crystal & space group & case & theory & remark & result & observed \\
\hline
Pt$_2$Si & #139 & at 1.5 GPa & DFT-PBEsol & - & lattice constant a 3.922 Å; cell length c 5.929 Å; crystal density 15.23 g/cc; mean nearest-neighbour distance 2.458 Å; distance from platinum to the closest atom in its first coordination shell 2.458 Å; longest Pt bond length in the first coordination shell 2.965 Å & Pt2Si (I4/mmm) at ambient pressure: density 16.268 g/cm³ (X-ray); Pt2Si (tetragonal, I4/mmm) at ambient pressure: a = 3.93, c = 5.91 Å \\
Mg$_2$Si & #225 & +2.4% uniaxial strain along [111] & rSCAN & - & calculated min. direct gap 2.169 eV & unstrained Mg2Si (antifluorite, Fm-3m): smallest direct gap 2.27 eV (E0 transition at k = 0, tentative assignment, electroreflectance) \\
cubic SrF2 & Fm-3m & -0.75% biaxial strain in the (110) plane & vdW-DF-cx & - & average volume per atom 15.9 Å^3/atom & unstrained SrF2 (Fm-3m): volume 15.54 Å³/atom (diffraction) \\
LuPO$_3$ & #167 & - & DFT-PBEsol & - & electronic DOS in a window of about ±0.2 eV centered on the Fermi energy 0.609 states/eV per atom; elastic stiffness coefficient c$_{11}$ 180.0 GPa; elastic stiffness coefficient c$_{12}$ 192.1 GPa; elastic stiffness coefficient c$_{13}$ 89.70 GPa; elastic stiffness coefficient c$_{33}$ 65.28 GPa; elastic stiffness coefficient c$_{44}$ 64.98 GPa & - \\
AlBP$_2$ & #160 & +1.6% uniaxial strain along [0001] & HSE06@PBE & - & calculated min. direct gap 2.369 eV & - \\
Al$_3$Sc & #221 & on the lattice of ScPt3 & DFT (r2SCAN) & - & electronic DOS in a window of about ±0.2 eV centered on the Fermi energy 0.263 states/eV per atom; Fermi velocity averaged over the Fermi surface 8.812 10⁵ m/s; isotropically averaged Drude plasma energy 6.120 eV; directionally averaged resistivity–mean free path product 12.63 10⁻¹⁶ Ω m² & - \\
RuNbWTa & #216 & - & MACE-MPA-0 (machine-learned potential) & without LO-TO splitting & highest-frequency Γ mode without LO–TO splitting 229 cm-1 & - \\
Li$_2$NaF$_3$ & #71 & - & PW91 & - & electron band mass 0.72 mₑ & - \\
hcp Y & P63/mmc & - & AM05 & - & lowest Γ-point phonon frequency excluding acoustic modes (imaginary reported as negative) 89.31 cm-1 & - \\
W$_3$Ta & #221 & on the lattice of TaCo3 & PET-OMAD-S (machine-learned potential) & without LO-TO splitting & highest-frequency Γ mode without LO–TO splitting 369 cm-1 & - \\
α-GeTe & - & -1% biaxial strain in the (0001) plane & DFT-PBE & - & average volume per atom 27.8 Å^3/atom & unstrained GeTe (Fm-3m): volume 26.81 Å³/atom (diffraction) \\
rock-salt NaBr & - & at 1.5 GPa & GW (G₀W₀@PBE) & - & calculated energy band gap 6.77 eV & NaBr (Fm-3m) at ambient pressure: optical gap 6.7 eV (lowest absorption peak) \\
pyrite FeS$_2$ & #205 & - & PET-OMAD-S (machine-learned potential) & - & shear modulus (VRH average) 128.6 GPa; VRH Young's modulus 307.6 GPa; elastic stiffness coefficient c$_{11}$ 403.8 GPa; elastic stiffness coefficient c$_{12}$ 50.73 GPa; elastic stiffness coefficient c$_{44}$ 103.9 GPa; Poisson's ratio ν$_H$ in the Hill approximation 0.196 & shear modulus 125.8 GPa (pyrite), Young's modulus 286.8 GPa (pyrite, 298 K, average value), C11 366 GPa (pyrite), C12 31 GPa (single crystal, ultrasonic), C44 105.2 GPa (pyrite, single crystal, 298 K), Poisson's ratio 0.15 (pyrite, isotropic polycrystalline average) \\
Na2Te & Fm-3m & at 4 GPa & hybrid DFT (HSE06) & - & calculated energy band gap 3.33 eV & - \\
half-Heusler SnAuMg & - & - & WC & - & electronic DOS in a window of about ±0.2 eV centered on the Fermi energy 0.340 states/eV per atom; Fermi velocity averaged over the Fermi surface 10.13 10⁵ m/s & - \\
Al$_2$SrGe$_2$ & #164 & - & DFT-PBE & - & formation energy -0.39 eV/atom & - \\
A15 SnV$_3$ & #223 & - & DFT-PBE & - & electronic DOS in a window of about ±0.2 eV centered on the Fermi energy 1.469 states/eV per atom & - \\
AuKF$_4$ & #140 & - & DFT-PBEsol & - & average volume per atom 17.2 Å^3/atom & volume 17.01 Å³/atom (diffraction) \\
ZnMgO$_2$ & #156 & - & PBEsol+D3 & doubtful & direction-averaged hole mass m$_h$ (harmonic mean) 0.755 mₑ & - \\
wurtzite ZnO & #186 & +3.6% biaxial strain in the (0001) plane & DFT-PBE & - & average volume per atom 12.6 Å^3/atom & unstrained ZnO (P63mc): volume 11.80 Å³/atom (diffraction) \\
Mg$_2$CaN$_2$ & #164 & - & DFT-PBEsol & - & electron band mass 0.22 mₑ & - \\
hcp Ag & #194 & - & PBE+rVV10L & - & basal-plane resistivity scaling figure of merit (ρ$_{0λ}$) 8.248 10⁻¹⁶ Ω m²; ρλ along the c-axis 8.936 10⁻¹⁶ Ω m² & - \\
3C-GaP & - & - & DFT (LDA) & - & direction-averaged hole mass m$_h$ (harmonic mean) 0.208 mₑ; shear modulus (VRH average) 56.19 GPa; VRH Young's modulus 139.7 GPa; elastic stiffness coefficient c$_{11}$ 142.9 GPa; elastic stiffness coefficient c$_{12}$ 64.37 GPa & hole mass 0.5 m_e (zincblende, 300 K), shear modulus 56.5 GPa, Young's modulus 140 GPa, C11 140.5 GPa (quoted from Yogurtcu et al. 1981), C12 62.53 GPa (single crystal, 300 K) \\
hcp Lu & - & +2% uniaxial strain along [0001] & WC & - & electronic DOS in a window of about ±0.2 eV centered on the Fermi energy 1.678 states/eV per atom; Fermi velocity averaged over the Fermi surface 3.143 10⁵ m/s & - \\
CV$_2$ & #164 & - & DFT-PBE & - & electronic DOS in a window of about ±0.2 eV centered on the Fermi energy 0.533 states/eV per atom; Fermi velocity averaged over the Fermi surface 2.168 10⁵ m/s & - \\
ω-Ti & - & - & DFT-PBE & - & average volume per atom 17.1 Å^3/atom & Ti (P63/mmc): volume 17.66 Å³/atom (diffraction) \\
InScN$_2$ & #166 & - & DFT-PBEsol & - & lowest Γ-point phonon frequency excluding acoustic modes (imaginary reported as negative) 103.6 cm-1; ε$_∞$ (isotropic average) 9.895; average lattice thermal conductivity at 300 K 9.131 W m⁻¹ K⁻¹; κ$_L$ (⊥ c, 300 K) 10.74 W m⁻¹ K⁻¹; phonon thermal conductivity along the c-axis at 300 K 5.908 W m⁻¹ K⁻¹; Tr(κ$_L$)/3 at 300 K with zero isotopic mass variance 9.137 W m⁻¹ K⁻¹ & - \\
AgRu$_3$ & #123 & - & DFT-PBE & - & lowest Γ-point phonon frequency excluding acoustic modes (imaginary reported as negative) 102.5 cm-1 & - \\
LiNaBr$_2$ & #123 & - & PET-OMAD-S (machine-learned potential) & - & mixing energy relative to NaBr and LiBr in the Fm-3m structure 31.65 meV/atom & - \\
AgAl & #129 & - & DFT-PBEsol & - & basal-plane resistivity scaling figure of merit (ρ$_{0λ}$) 6.693 10⁻¹⁶ Ω m²; ρλ along the c-axis 11.63 10⁻¹⁶ Ω m² & - \\
Al$_2$CuIr & #123 & - & DFT (r2SCAN) & - & directionally averaged resistivity–mean free path product 13.11 10⁻¹⁶ Ω m²; basal-plane resistivity scaling figure of merit (ρ$_{0λ}$) 17.46 10⁻¹⁶ Ω m²; ρλ along the c-axis 8.742 10⁻¹⁶ Ω m²; Poisson's ratio ν$_H$ in the Hill approximation 0.289; longitudinal sound speed in the polycrystalline material 5.590 km s⁻¹; transverse elastic wave velocity in the polycrystal 3.043 km s⁻¹ & - \\
W$_2$TaN$_3$ & #189 & - & DFT (LDA) & doubtful & electronic DOS in a window of about ±0.2 eV centered on the Fermi energy 0.459 states/eV per atom & - \\